We ran PBEsol on titanium orthosilicate [I41md, tetragonal] (biaxial ε∥ = -0.75%, (100) plane) and found that its me* is 1.83 m₀.
We ran PBEsol on ordered CoGe0.5Si0.5 [P21, monoclinic] (+1% biaxial strain parallel to (001), zero out-of-plane strain) and found that its mean nearest-neighbour distance is 2.336 angstrom, its shortest center-to-vertex distance in the Si coordination polyhedron is 2.315 angstrom and its longest Si–X distance (X = first-shell neighbor) is 2.827 angstrom.
When ordered Ge0.125Si0.875 [R3m, rhombohedral] (-2.25% biaxial strain parallel to (0001), zero out-of-plane strain) is calculated with PBEsol, the mean nearest-neighbour distance is 2.324 angstrom, the shortest center-to-vertex distance in the Ge coordination polyhedron is 2.338 angstrom and the longest Ge–X distance (X = first-shell neighbor) is 2.376 angstrom.
We ran MACE-MPA-0 (machine-learned potential) on Al2 Ni1 [P-3m1, trigonal] and found that its heat of formation is -0.31 eV per atom.
When cubic ZrO2 [Fm-3m] is calculated with PBE (remark: without LO-TO splitting), the highest phonon wavenumber at q = 0 (without LO–TO splitting) is 549 1/cm. Experimentally, ZrO2 (monoclinic, P21/c) has a highest zone-centre phonon of 757 cm⁻¹ (highest Raman-active mode, Raman spectroscopy).
We ran PBE on copper [Fm-3m, cubic] and found that its c44 is 78.28 GPa, its ν (Hill average) is 0.338, its speed of sound (longitudinal, polycrystalline) is 4.846 km/s, its aggregate shear-wave velocity VS is 2.395 km/s and its Debye temperature ΘD from the average sound velocity is 349.9 K. In the lab, it shows a C44 of 75.4 GPa (at room temperature, by averaging published measurements, on single crystals), a Poisson's ratio of 0.35 (fcc, 293 K), a longitudinal speed of sound of 4.7 km/s (polycrystal, 293 K), a transverse speed of sound of 2270 m/s (298 K, rolled) and a Debye temperature of 347 K (compiled low-temperature limit).
When TiWAl4 [Amm2] is calculated with EAM (force field), the average volume per atom is 17.0 Å³ per atom.
When Ag3 Cd1 [P63/mmc, hexagonal] ([11-20] axis strained uniaxially by -1%) is calculated with PBEsol, the average volume per atom is 17.3 Å³ per atom.
We ran PBE+D3(BJ) on zirconium trichloride [P63/mcm, hexagonal] (biaxial ε∥ = -3.6%, (10-10) plane) and found that its strain energy is 15.89 meV per atom and its mean in-plane stress σ∥ (positive = tensile) is -2.741 GPa.
When CdMgSSe [P3m1] (+1.5% biaxial strain in the (11-20) plane) is calculated with PBE, the a is 4.247 angstrom, the length of lattice vector c is 13.89 angstrom, the volumetric mass density is 3.849 g/cm³, the mean nearest-neighbour distance is 2.574 angstrom, the shortest center-to-vertex distance in the Cd coordination polyhedron is 2.578 angstrom and the longest Cd–X distance (X = first-shell neighbor) is 2.648 angstrom.
When ordered Cd0.25Zn0.75S [Amm2, orthorhombic] is calculated with PBEsol (remark: without LO-TO splitting), the highest phonon wavenumber at q = 0 (without LO–TO splitting) is 347 1/cm.
When hcp ruthenium metal [P63/mmc, hexagonal] is calculated with WC, the average band velocity magnitude at EF is 6.861 10⁵ m/s.